monoclinic AgPt₂Se₄ (P2/m, monoclinic); HSE06; computed lowest direct bandgap 1.10 eV; computed fundamental gap including spin–orbit effects 0.69 eV; computed smallest same-k valence-to-conduction gap with SOC 1.11 eV
Ra2NBr (R-3m); r2SCAN+rVV10; computed lowest direct bandgap 1.17 eV; computed fundamental gap including spin–orbit effects 0.99 eV
Na2P3 (Fmmm); HSE06; computed lowest direct bandgap 0.90 eV; computed fundamental gap including spin–orbit effects 0.64 eV
orthorhombic Cs₃Pb₂I₃Cl₄ (Immm, orthorhombic); r2SCAN+rVV10; computed lowest direct bandgap 2.27 eV; computed fundamental gap including spin–orbit effects 1.45 eV
triclinic HgAl₂Te₃S (P1, triclinic); HSE06; computed lowest direct bandgap 2.06 eV; computed fundamental gap including spin–orbit effects 1.84 eV; computed smallest same-k valence-to-conduction gap with SOC 1.84 eV
Tl3RhO6 (R-3); HSE06; computed lowest direct bandgap 0.79 eV; computed fundamental gap including spin–orbit effects 0.48 eV; computed smallest same-k valence-to-conduction gap with SOC 0.76 eV
hexagonal Na₃Bi (P6₃/mmc, hexagonal); HSE06; computed lowest direct bandgap 0.25 eV; computed fundamental gap including spin–orbit effects 0.00 eV [observed: Na3Bi (6-layer polytype, P63/mmc): band gap = 0.07 eV (film, 4 layers, 4.5 K, scanning tunnelling spectroscopy); Na3Bi (P63/mmc): band gap = 0.36 eV (film, 1 layer, 5 K, scanning tunnelling spectroscopy)]
hexagonal SrAl₂O₄ (P6₃, hexagonal); HSE06; computed lowest direct bandgap 5.83 eV; computed fundamental gap including spin–orbit effects 5.83 eV [observed: SrAl2O4 (P21): optical gap = 6.5 eV (onset of fundamental absorption in VUV spectra), band gap = 6.5 eV]